MgPSe2Br (space group C2/m, #12) / PBEsol / polycrystalline transverse sound velocity 2.098 km s⁻¹ / θD from the mean sound velocity 241.2 K
HfVN2 (space group Pmmn) / PBEsol (remark: not the ground state; doubtful) / lowest optical phonon frequency at Γ (imaginary shown as negative) -234.2 cm^-1
TaCuZn2 (space group P4mm, #99) / HSE12 / computed band gap 0.0 eV
Sr3STe2 (space group P-3m1, #164) / LDA / average electron effective mass 0.34 m_e
Ta2Pb (space group I4/mmm, #139), -2.4% biaxial strain in the (110) plane / MACE-MPA-0 (machine-learned potential) (remark: without LO-TO splitting) / highest optical phonon frequency at Γ 163 cm^-1
cobalt(III) bromide (CoBr3) (space group C2/m, #12) / r²SCAN+rVV10 / mean atomic volume 24 Å3/atom
chalcopyrite AGSe / HISS / computed band gap 1.9 eV; vs observed: band gap = 1.83 eV (direct)
ordered Hf1.75Ti0.25N (space group Imm2, #44) / r²SCAN+SOC / DOS near EF (about ±0.4 eV) 0.394 states/eV per atom
Cu6SiO8 (space group F-43m) / SCAN / highest spin magnetic moment among all atomic sites 0.599 μB
AlB2PAs2 (space group Imm2) / PET-OMat-S (machine-learned potential) / bulk modulus B 108 GPa
FeRu3Pt4 (space group I4/mmm, #139) / r2SCAN (remark: not the ground state; doubtful) / heat of formation 0.0 eV atom⁻¹
Mo3Ru (space group P2/m, #10), on the lattice of Mo3Ag / r2SCAN / DOS near EF (about ±0.2 eV) 1.122 states/eV per atom / average Fermi velocity 3.909 10⁵ m/s
Ti5VC6 (space group P-3m1, #164) / PET-OMat-S (machine-learned potential) / mean atomic volume 10 Å3/atom
MoAu6Al (space group P4/mmm, #123) / HISS (remark: not the ground state; doubtful) / mean atomic volume 17 Å3/atom
BaCaPtAl (space group R3m) / SevenNet-l3i5 (machine-learned potential) / bulk modulus B 8 GPa
FePt2Cd (space group P4/mmm, #123) / r²SCAN+rVV10 (remark: doubtful: it includes the strain energy of another functional's geometry) / heat of formation -0.4 eV atom⁻¹
ordered InP0.75Sb0.25 (space group I-42m, #121) / PBEsol on HSE06 bands + spin-orbit coupling / orientation-averaged electron mobility at 300 K 6760 cm²/Vs / electron mobility perpendicular to the c axis at 300 K 6625 cm²/Vs / μe,∥c (300 K) 7029 cm²/Vs / 300 K hole mobility μp, avg. over crystal directions 233.1 cm²/Vs / basal-plane μp at 300 K 235.1 cm²/Vs / c-axis hole mobility at 300 K 229.1 cm²/Vs
SrCa4Bi2O2 (space group Pmm2, #25) / r2SCAN / directional harmonic mean hole mass ⟨1/mh*⟩⁻¹ 0.218 m_e / max. Γ phonon freq. (computed cell) 431.4 cm^-1 / enthalpy of mixing ΔH_mix from the P4/mmm end members Sr5Bi2O2 and Ca5Bi2O2 10.89 meV atom⁻¹
Sc3Pt2In (space group P4/mmm) / r2SCAN / mean atomic volume 19 Å3/atom
B2 VRu (space group Pm-3m, #221) / r2SCAN / mean atomic volume 13 Å3/atom; vs observed: volume = 13.37 Å³/atom (diffraction)
aluminium monoxide (AlO) (space group Imm2, #44), on the lattice of GaO / PBEsol / lowest optical phonon frequency at Γ (imaginary shown as negative) 192.6 cm^-1
ordered Hg0.25Mg0.75S0.5Te0.5 (space group R3m, #160) / HSE06 / average electron effective mass 0.16 m_e
AgGaCl3Br (space group P1, #1), -1% uniaxial strain along [100] / PET-OMAD-S (machine-learned potential) (remark: without LO-TO splitting) / highest optical phonon frequency at Γ 351 cm^-1
TiPtSi (space group F-43m, #216) / LDA / mean atomic volume 16 Å3/atom